DFT results

Within HSE06+D3(BJ), monoclinic C13H10N4O5 (No. 5) is found to have a calculated energy gap of 2.9 eV. Within r²SCAN+rVV10, rhombohedral Pd4Pt3 (No. 146) (same cell size and shape as Pt3Ni4) is found to have a mean density of states in a window of roughly ±0.2 eV centred on E_F of 1.438 states/eV per atom. Within DFT-HSE06, CdTiN2 (Pna21) (on the lattice of ZnTiN2) is found to have a calculated energy gap of 3.7 eV. Within DFT-r2SCAN, tetragonal Sn2Co3Sb (No. 123) is found to have an E_f of 0.3 eV atom⁻¹. hexagonal Al3Zn2NiY3 (No. 189) (ε_[0001] = -1%, uniaxial) was studied in MACE-MPA-0 (machine-learned potential), where its volume equals 20 Å3/atom. Within DFT-r2SCAN, monoclinic NbTe2 ((010) biaxial strain, ε = +4.5%) is found to have a mean density of states in a window of roughly ±0.2 eV centred on E_F of 0.437 states/eV per atom, an E(ε) − E(0) of 20.68 meV per atom and an average in-plane stress (tensile positive) of 2.503 GPa. triclinic SnTa2S6 (No. 1) (P1 configuration) was studied in r²SCAN+D3(BJ), where its mean density of states in a window of roughly ±0.4 eV centred on E_F equals 0.298 states/eV per atom and its ΔE relative to the C2/m configuration equals 27.75 meV per atom. tetragonal Ga6Np (No. 123) was studied in DFT-HSE06, where its net magnetic moment μ equals 0.0 μB/atom. trigonal NiMnSb2 (No. 164) was studied in PET-OMat-S (machine-learned potential) (remark: not the ground state), where its compression modulus equals 65 GPa. tetragonal Fe3B (No. 121) was studied in DFT-HSE06, where its net magnetic moment μ equals 2.1 μB/atom. Within HSE12s, tetragonal Ga5NiLu (No. 123) (+4.5% biaxial strain in (001), no Poisson relaxation) is found to have a mean density of states in a window of roughly ±0.2 eV centred on E_F of 0.351 states/eV per atom, an E(ε) − E(0) of 39.33 meV per atom and an average in-plane stress (tensile positive) of 7.373 GPa. tetragonal SnNbTiHf (No. 99) ((001) biaxial strain, ε = +1.6%) was studied in DFT-PBEsol, where its volume equals 19 Å3/atom. Within DFT-PBEsol, tetragonal Al2Co2Ir2CuHf (No. 115) ((001) biaxial strain, ε = +1.5%) is found to have a mean density of states in a window of roughly ±0.2 eV centred on E_F of 0.376 states/eV per atom, an E(ε) − E(0) of 4.500 meV per atom and an average in-plane stress (tensile positive) of 3.863 GPa. Within DFT-PBEsol, tetragonal NbCs3O4 (No. 121) is found to have a frequency of the lowest Γ-point optical mode (negative values denote imaginary frequencies) of 35.99 cm-1, an orientationally averaged electronic relative permittivity ε_r,∞ of 2.930, a n_∞ (orientational average) of 1.712 and a double refraction (n_e − n_o) of 0.003. monoclinic C5H5FBrN (No. 11) was studied in r²SCAN+D3(BJ), where its calculated E_g (direct) equals 2.765 eV. Within PET-OMAD-S (machine-learned potential), hexagonal PdZr3Hf3Sb2 (No. 189) is found to have an elastic stiffness coefficient c44 of 68.97 GPa, a Voigt-Reuss-Hill Poisson ratio ν_VRH of 0.290, a longitudinal wave velocity of the polycrystalline aggregate of 4.316 km s⁻¹, a transverse sound velocity v_t of the polycrystalline aggregate of 2.348 km s⁻¹ and a Debye characteristic temperature from elastic data of 282.8 K. β-BeO was studied in DFT-HSE06, where its volume equals 7 Å3/atom. In experiments on it, the volume is 6.97 Å³/atom (diffraction). ZnIn2SnAs4 (I-42m) was studied in PBEsol0, where its calculated E_g (direct) equals 1.182 eV. Within PBEsol+SOC, tetragonal Ir5Ru4 (No. 139) is found to have a mean density of states in a window of roughly ±0.2 eV centred on E_F of 0.896 states/eV per atom. Within DFT-HSE06, bcc Nb (under +5.4% shear between [110] and [001]) is found to have a mean density of states in a window of roughly ±0.2 eV centred on E_F of 1.255 states/eV per atom and an average v_F of 6.605 10⁵ m/s. Within WC, monoclinic YLaSi2O7 (No. 12) (ordered, space group C2, 67% unlike pairs) (remark: doubtful: it includes the strain energy of another functional's geometry) is found to have an E − E(C2 order, 100% unlike pairs) of 0.770 meV per atom. Within CHGNet 0.3.0 (machine-learned potential), tetragonal VMgF6 (No. 123) (ordered, space group P4/mmm, 67% unlike pairs) is found to have a volume of 15 Å3/atom. Within rVV10, orthorhombic VBr2Cl (No. 40) is found to have a volume of 26 Å3/atom. monoclinic NiPd2Fe (No. 10) (under an applied pressure of 12 GPa) was studied in DFT-PBEsol, where its mean density of states in a window of roughly ±0.2 eV centred on E_F equals 0.940 states/eV per atom, its average v_F equals 3.091 10⁵ m/s, its electron spin polarization in an energy window around E_F equals -68.74 % and its maximum atom-resolved spin moment equals 2.924 μ_B. Within PET-OMat-S+D3(BJ) (machine-learned potential), orthorhombic SbPOCl8 (No. 62) (remark: without LO-TO splitting) is found to have a top zone-centre optical mode of 1097 cm-1. Within DFT-PBEsol, Rb2ZnCdAs2 (P-4m2) is found to have a volume of 27 Å3/atom. Within DFT-r2SCAN, tetragonal IrCr5 (No. 123) ((001) biaxial strain, ε = +1.5%) (remark: doubtful) is found to have a net magnetic moment μ of 0.4 μB/atom. orthorhombic AgPt2 (No. 63) was studied in MN12-L, where its mean density of states in a window of roughly ±0.4 eV centred on E_F equals 0.904 states/eV per atom. Within DFT-HSE06, trigonal InSb4Se7 (No. 164) (same cell size and shape as InSb4Te7) is found to have a calculated energy gap of 0.0 eV. Within MACE-MPA-0 (machine-learned potential), rhombohedral MgCaO4 (No. 148) (ordered, space group P-1, 50% unlike pairs) is found to have a volume of 12 Å3/atom. Within AM05, Cs4RbAuO2S (P4/mmm) is found to have a CBM effective mass of 0.52 mₑ. orthorhombic Sn2MgSrSe4 (No. 65) was studied in DFT-r2SCAN, where its calculated density equals 5.229 g/cc and its mean NN distance equals 2.910 Å.